r2SCAN predicts that GaAlSb2 (space group P-4m2, no. 115) has a volume per atom of 29 Å3/atom. r2SCAN gives SrCaHf2O6 (space group I-42m, no. 121) ((001) biaxial strain, ε∥ = -3.6%, ε⊥ = 0) (remark: doubtful) a hole effective mass (harmonic mean over directions) of 0.832 m₀. PBEsol predicts that BaSrHfTiO6 (space group F-43m, no. 216) (-0.8% (001) biaxial strain) has a calculated energy band gap of 2.5 eV. PBE gives GaAlN2 (space group R3m, no. 160) (R3m-type order, 25% pairs of dissimilar atoms) a volume per atom of 11 Å3/atom. BLYP predicts that NaPF6 (space group R-3, no. 148) has a calculated direct band gap of 7.490 eV. r2SCAN predicts that In4Al2B2Sb3As5 (space group Pm, no. 6) (remark: doubtful: the gap is so narrow that the bands may be crossed or inverted) has a calculated energy band gap of 0.1 eV. PBE predicts that orthorhombic PtSi (space group Pnma) (-1% uniaxial strain along [100]) has a calculated energy band gap of 0.0 eV. When unstrained PtSi (B31, Pnma) is measured, the band gap is 0 eV (a metal, no gap). PBE predicts that InScAl2N4 (space group P-42m) has a low-frequency dielectric constant of 11. SevenNet-0 (machine-learned potential) predicts that ZrCo4Al8 (space group I4/mmm, no. 139) has a lowest Γ-point phonon frequency excluding acoustic modes (imaginary reported as negative) of 87.63 cm⁻¹. PET-OMat-S (machine-learned potential) predicts that AuCuSn2 (space group P-31m) has a K0 of 69 GPa. r2SCAN predicts that LuSc4N5 (space group I4/m, no. 87) (remark: doubtful: the gap is so narrow that the bands may be inverted) has an electron effective mass m* of 0.21 m₀. r2SCAN predicts that cubic GeSe has a longitudinal wave speed cL in a polycrystal of 4.779 km s⁻¹, an isotropic aggregate VS of 2.959 km s⁻¹ and a Debye temperature (elastic) of 346.5 K. PBE predicts that ZnGeN2 (space group R3m) has a volume per atom of 12 Å3/atom. In the lab, ZnGeN2 (Pna21) shows a volume of 11.40 Å³/atom (diffraction). vdW-DF-cx gives KSrHfBiO6 (space group F-43m, no. 216) (+0.75% (001) biaxial strain) a volume per atom of 15 Å3/atom. LDA gives CaHg2As2 (space group I4/mmm) (remark: doubtful: it includes the strain energy of another functional's geometry) an enthalpy of formation of -0.3 eV atom⁻¹. LAK predicts that AgBiPBr (space group Pm, no. 6) (under 1.5 GPa pressure) has a density of states within about 0.2 eV of the Fermi energy of 0.234 states/eV per atom. r2SCAN predicts that Cd6SSe2Te3 (space group P3m1, no. 156) (using the Hg6SSe2Te3 cell parameters) has an avg. NN distance rNN of 2.706 Å and a mean Cd-site bond distance (CN = 4) of 2.752 Å. LDA gives TaMoS4 (space group Pm, no. 6) (+1.2% (001) biaxial strain) a density of states within about 0.2 eV of the Fermi energy of 0.440 states/eV per atom. MACE-MPA-0+D3(BJ) (machine-learned potential) predicts that Sr2ZrPbO6 (space group P4/mmm, no. 123) has a G_VRH of 72.14 GPa, a Hill-averaged Young's modulus of 184.1 GPa, an elastic tensor component C11 of 229.0 GPa, an elastic tensor component C12 of 112.5 GPa, an elastic tensor component C13 of 68.48 GPa and an elastic tensor component C33 of 275.1 GPa. PBEsol predicts that CuCd4As3 (space group P-6m2, no. 187) (under 1.5 GPa pressure) has a cell parameter a of 4.698 Å, a unit cell dimension c of 8.724 Å, a theoretical density of 7.350 g/cm³, an avg. NN distance rNN of 2.721 Å, a distance from cadmium to the closest atom in its first coordination shell of 2.712 Å and a d_max from Cd to its first coordination shell of 3.170 Å. r²SCAN+rVV10 gives LuYFe4 (space group F-43m) a density of states within about 0.2 eV of the Fermi energy of 0.818 states/eV per atom, a spin polarization around the Fermi energy of -57.16 % and a max. atomic spin moment ms of 2.323 μB. LDA predicts that Ag3Bi (space group Pm-3m, no. 221) has a theoretical density of 11.63 g/cm³, an avg. NN distance rNN of 2.996 Å, a cell parameter a of 4.237 Å and a mean Bi-site bond distance (CN = 12) of 2.996 Å. PET-OMat-S (machine-learned potential) predicts that NdBC (space group I4mm) has a lowest Γ-point phonon frequency excluding acoustic modes (imaginary reported as negative) of 159.2 cm⁻¹. PBEsol gives bct Sn (space group I4/mmm, no. 139) (I4/mmm symmetry prior to optimization) a K0 of 56 GPa. Experimentally, it has a bulk modulus of 56.65 GPa (body-centered tetragonal, high-pressure phase, extrapolated to zero pressure, diamond anvil XRD).